Computed values

| Crystal | Space group | Functional | Formation energy [eV per atom] | expt. |
|---|---|---|---|---|
| tetragonal HfTiO4 | I41/a | DFT-PBE | -3.2 | HfTiO4 (orthorhombic alpha-PbO2 type, disordered, Pbcn): formation enthalpy = -2034 kJ/mol (powder, 298 K, oxide-melt solution calorimetry with tabulated oxide enthalpies) |
| orthorhombic TlHgF3 | Pnma | DFT (r2SCAN) | -1.7 | - |
| orthorhombic Cs3FeO3 | Amm2 | r²SCAN+rVV10 | -1.5 | - |
| triclinic Ba2CrF6 | P-1 | r²SCAN+U | -3.7 | - |
| rhombohedral SrLu2ZrO6 | R3 | DFT (r2SCAN) | -3.7 | - |
| rhombohedral SrSnN2 | R-3m | PBE0 | -0.2 | - |
| hexagonal V2ZnB2 | P-6m2 | DFT-PBE | -0.5 | - |
| FrCsPdBr4 | Aea2 | r²SCAN+rVV10 | -1.4 | - |
| monoclinic KGdSnTe4 | P21 | r²SCAN+rVV10 | -1.0 | - |
| Cu7PbSn | P4/nmm | DFT (r2SCAN) | 0.1 | - |
| monoclinic NaGdSiS4 | P21/c | DFT (r2SCAN) | -1.6 | - |
| tetragonal CsAgHfF6 | P4/nmm | DFT (r2SCAN) | -3.2 | - |